Simulation summary

Q: What does DFT-HSE06 give for rhombohedral Al2In2P3As in R3m (-1.5% biaxial strain in the (0001) plane)?
A: The volume is 23.1 Å³/atom.

Task: estimate the DFT-r2SCAN result for tetragonal Mn2B in I4/mcm (+2% biaxial strain in the (100) plane).
Answer: volume 8.8 Å³/atom
When unstrained Mn2B (I4/mcm) is measured, the volume is 9.29 Å³/atom (diffraction).